DFT results

Na2O3Zn2 (space group No. 96), +2% biaxial (100) strain at constant perpendicular cell length | r2SCAN | calculated min. direct gap: 1.704 eV
SnTe2 (space group Fd-3m), +1.5% biaxial strain in the (001) plane | AM05 | calculated E_gap: 0.00 eV
ordered Nb0.5Ta0.5Al5 (space group No. 149) | PET-OMat-S (machine-learned potential) | lowest zone-centre optic mode frequency (negative when imaginary): 127.2 1/cm
B-O5Ta2 (space group No. 15) | PBEsol | average electron effective mass: 1.75 m_0
ordered AlP0.5As0.5 (space group No. 8) | r2SCAN | hole eff. mass (directional harmonic avg.): 0.313 m_0
AsGaTi6 (space group No. 187), (0001)-plane biaxial strain: +2% | PBEsol | atomic volume: 15.9 Å^3/atom
NiCuAl2 (space group Cm) | SevenNet-0 (machine-learned potential) | G_Hill: 31.34 GPa | E_VRH: 87.30 GPa | Voigt-Reuss-Hill Poisson ratio ν_VRH: 0.393 | longitudinal wave velocity of the polycrystalline aggregate: 5.578 km/s | transverse elastic wave velocity in the polycrystal: 2.342 km/s | θ_D from the mean sound velocity: 337.1 K
AlCl6Cs2Na (space group No. 225) | PBEsol | calculated density: 3.301 g cm⁻³ | average distance from each atom to its closest neighbor: 2.634 angstrom | a-axis length: 10.21 angstrom | average distance from the Al site to its 6 nearest neighbors: 2.334 angstrom
HfWN2 (space group P-6) | SevenNet-l3i5 (machine-learned potential) | second-order elastic constant C44: 85.02 GPa | Voigt-Reuss-Hill Poisson ratio ν_VRH: 0.387 | longitudinal wave velocity of the polycrystalline aggregate: 5.083 km/s | transverse elastic wave velocity in the polycrystal: 2.184 km/s | θ_D from the mean sound velocity: 322.5 K
B8CrW (space group No. 12) | LDA | electronic DOS in a window of about ±0.2 eV centered on the Fermi energy: 0.116 states/eV per atom
ClLi3O (space group No. 221) | PBEsol | a-axis length: 3.839 angstrom | calculated density: 2.120 g cm⁻³ | average distance from each atom to its closest neighbor: 2.079 angstrom [measured: a = 3.91 Å (antiperovskite)]
ordered Ga0.625Al0.375Se (space group No. 156) | PBE+D3(BJ) | heat of formation: -0.60 eV atom⁻¹
Mg4TiN4 (space group P-43m), on the lattice of Mg4ZrN4 | PET-MAD-S 1.6 (machine-learned potential) | lowest zone-centre optic mode frequency (negative when imaginary): 187.6 1/cm
In7P5As2 (space group R3m), +1.5% biaxial strain in the (0001) plane | SevenNet-0 (machine-learned potential) | E_strained − E_unstrained: 3.850 meV/atom | average in-plane stress (tensile positive): 1.410 GPa
Al2NiTi (space group No. 139) | MACE-MPA-0 (machine-learned potential) | atomic volume: 13.8 Å^3/atom
LuKTe2 (space group I4/mcm) | PBEsol | average electron effective mass: 0.98 m_0
CoPdSi2 (space group No. 4) | PBEsol | a-axis length: 4.600 angstrom | length of lattice vector b: 4.621 angstrom | cell length c: 4.613 angstrom | calculated density: 7.506 g cm⁻³ | average distance from each atom to its closest neighbor: 2.385 angstrom | conventional unit cell angle β: 91.82 degrees
In2NiTa (space group No. 139) | SevenNet-l3i5 (machine-learned potential) (remark: without LO-TO splitting) | highest-frequency Γ mode without LO–TO splitting: 172 1/cm
K2O6WZr (space group No. 123) | PBE (remark: without LO-TO splitting) | highest-frequency Γ mode without LO–TO splitting: 793 1/cm
SnGe13 (space group Cm) | PBE | minimum first-shell distance around Sn: 2.620 angstrom | maximum distance from Sn to its first-shell neighbors: 2.656 angstrom
ordered Ga0.5Al0.5 (space group No. 166) | AM05 | electronic DOS in a window of about ±0.2 eV centered on the Fermi energy: 0.412 states/eV per atom | average Fermi velocity: 13.92 10⁵ m/s
cubic BaZrO3 (space group Pm-3m), +1.6% uniaxial strain along [111] | PBE | calculated min. direct gap: 3.367 eV [measured: unstrained BaZrO3 (cubic perovskite, Pm-3m): smallest direct gap = 4.89 eV (UV-visible transmittance)]
HfSnO4 (space group P-3m1) | PBE | atomic volume: 30.0 Å^3/atom
W2Se3Te, sheet, +3.2% biaxial strain in its plane | r2SCAN+SOC | calculated E_gap: 0.85 eV
InGa5Al2N8 (space group I-4m2) | MACE-MPA-0+D3(BJ) (machine-learned potential) | atomic volume: 11.7 Å^3/atom
CoMo2S4 (space group No. 12) | GFN1-xTB (tight binding) | atomic volume: 16.0 Å^3/atom [measured: volume = 15.82 Å³/atom (diffraction)]
ordered Hf0.5Zr0.5N (space group No. 187), (0001)-plane biaxial strain: -2% | rSCAN (remark: doubtful) | average Fermi velocity: 4.957 10⁵ m/s
MgY2Se4 (space group Fd-3m) | PBE | atomic volume: 28.4 Å^3/atom
CuPt3 (space group No. 187) | PBEsol | atomic volume: 14.3 Å^3/atom
Sc2InGaO6 (space group R3), +1% biaxial strain in the (0001) plane | PW91 | calculated E_gap: 3.01 eV
GaPO4 (space group Pnma), on the lattice of InPO4 | rSCAN | average electron effective mass: 0.41 m_0
polar orthorhombic HfO2 (space group No. 29), +2% uniaxial deformation along [100] | PBE (remark: doubtful) | average electron effective mass: 1.63 m_0